Simulation summary

Within optB88-vdW, hexagonal tungsten disulfide in P63/mmc (on the lattice of WSe2) (remark: without LO-TO splitting) is found to have a top zone-centre optical mode of 393 cm^-1. Experiment gives WS2 (P63/mmc) a highest zone-centre phonon of 438 cm⁻¹ (at 300 K, by infrared reflectance, on a pressed pellet). Within PBEsol, hexagonal Mo1 Ru1 in P-6m2 (-0.8% biaxial strain in the (0001) plane) is found to have an average DOS within approximately ±0.2 eV of the Fermi level of 0.852 states/eV per atom, a mean Fermi speed of 5.339 10⁵ m/s, a strain-induced change in total energy of 3.692 meV atom⁻¹ and a direction-averaged in-plane stress σip (positive for tension) of -5.298 GPa. Within PBEsol, trigonal lithium aluminum disulfide in P3m1 (+3% biaxial strain in the (0001) plane) is found to have a strain-induced change in total energy of 10.82 meV atom⁻¹ and a direction-averaged in-plane stress σip (positive for tension) of 2.965 GPa. Within PBEsol, orthorhombic ordered PdIn0.5Al1.5 in Fmm2 (+2% biaxial strain in the (100) plane, other dimensions held) (remark: doubtful) is found to have a strain-induced change in total energy of 9.428 meV atom⁻¹. A sheet of GeO2 was studied in HSE06, where its computed direct band gap equals 4.985 eV. orthorhombic Cr2 Mo1 Sn6 in C222 was studied in LDA (remark: doubtful: it includes the strain energy of another functional's geometry), where its E_f equals 0.4 eV per atom. Within r2SCAN, tetragonal Bi1 Sn1 in I-4m2 (+3.6% biaxial strain in the (100) plane) (remark: doubtful) is found to have a strain-induced change in total energy of 13.89 meV atom⁻¹. orthorhombic As1 B1 Ga1 Sb1 in Pmm2 was studied in LDA, where its mean atomic volume equals 20 Å3/atom. NiAuIn2 in P2/m (+1.5% biaxial strain in the (100) plane) was studied in PBE (remark: doubtful), where its strain-induced change in total energy equals 3.142 meV atom⁻¹. 2H-CuAlO2 in P63/mmc was studied in PBE, where its mean atomic volume equals 10 Å3/atom. Experiment gives it a volume of 9.99 Å³/atom (diffraction). Within PBE, orthorhombic Ge2 O8 Pb1 Si1 in Cmm2 (on the lattice of WGe2SiO8) is found to have a computed energy band gap of 1.2 eV. hexagonal zirconium nitride in P63/mmc was studied in rSCAN, where its average DOS within approximately ±0.2 eV of the Fermi level equals 0.321 states/eV per atom.